First-principles data

formula & symmetry & case & method & remark & result & experiment \\
\hline
ordered In₀.₂Ga₀.₈As & R3m, no. 160 & uniaxial strain ε = +0.8% along [11̄00] & DFT-PBE & - & mean transverse strain -0.181 % & - \\
InGaAl4N6 & Cm & -1.5% uniaxial strain along [100] & PET-MAD-S 1.6 (machine-learned potential) & - & energy relative to the unstrained cell 2.285 meV/atom; uniaxial stress, positive in tension -4.257 GPa & - \\
Li2SnWTe6 & R3 & - & PET-OMat-S (machine-learned potential) & - & volume 31.7 Å³ per atom & - \\
WReS₂Se₂ & P3m1, no. 156 & - & DFT-PBE & - & density of states within about 0.4 eV of the Fermi level 0.404 states/eV per atom & - \\
MoCrO₆ & Pm, no. 6 & - & PBE+D3(BJ) & - & computed smallest direct gap 2.369 eV & - \\
ScNbGa₂Sb₂ & Amm2, no. 38 & ε_biax = +1.6% in the (001) plane & DFT-PBEsol & - & volume 19.8 Å³ per atom & - \\
ordered Hf₀.₃₇₅Zr₀.₃₇₅Ti₀.₂₅O₂ & C2, no. 5 & ε_biax = -0.5% in the (010) plane & SevenNet-l3i5 (machine-learned potential) & - & volume 11.2 Å³ per atom & - \\
TiSi₂O₆ & C222, no. 21 & - & DFT-r2SCAN & doubtful: it includes the strain energy of another functional's geometry & energy of formation -3.08 eV per atom & - \\
Ag & Fm-3m & - & DFT-r2SCAN & - & volume 17.3 Å³ per atom & volume 17.05 Å³/atom (293 K, diffraction) \\
GePb₂C₂ & R3m, no. 160 & - & DFT-PBEsol & - & energy of formation 0.87 eV per atom & - \\
Zr₃WRu₂Si₃ & Amm2, no. 38 & ε_biax = +3% in the (001) plane & DFT-PBE & - & lattice constant a 3.641 Å; lattice constant b 12.24 Å; lattice constant c 6.820 Å; density 8.127 g/cm³; mean distance to the nearest neighbour 2.613 Å; shortest distance from Ru to its first shell of neighbours 2.493 Å & - \\
Bi2Te3 & R-3m & +1% biaxial strain in the (0001) plane & PBE+D3(BJ) & - & lattice constant a 4.431 Å; lattice constant c 29.93 Å; density 7.838 g/cm³; mean distance to the nearest neighbour 3.113 Å; shortest distance from Bi to its first shell of neighbours 3.078 Å; longest distance from Bi to its first shell of neighbours 3.250 Å & unstrained Bi2Te3 (R-3m): a = 4.38, c = 30.57 Å; unstrained Bi2Te3 (rhombohedral, R-3m): density 7.7 g/cm³ (293 K) \\
ordered Cd₀.₂Zn₀.₈Se & I4̄m2, no. 119 & uniaxial strain ε = -3% along [001] & DFT-PBE & - & computed band gap 0.94 eV & Cd0.2Zn0.8Se (alloy, zincblende, F-43m): band gap 2.37 eV (film, 300 K, spectroscopic ellipsometry) \\
wurtzite AlAs & P63mc & - & DFT-PBE & - & static permittivity 11.5 & AlAs (F-43m): static permittivity 10.06 (300 K) \\
FeMnSSe & R3m, no. 160 & - & DFT-PBE & doubtful: it includes the strain energy of another functional's geometry & energy of formation -0.19 eV per atom & - \\
ordered Mg₀.₃₇₅Cd₀.₃₇₅Zn₀.₂₅O & Pmm2, no. 25 & +3% biaxial (001) strain at constant perpendicular cell length & DFT-r2SCAN & - & mean electron mass 0.22 electron masses & - \\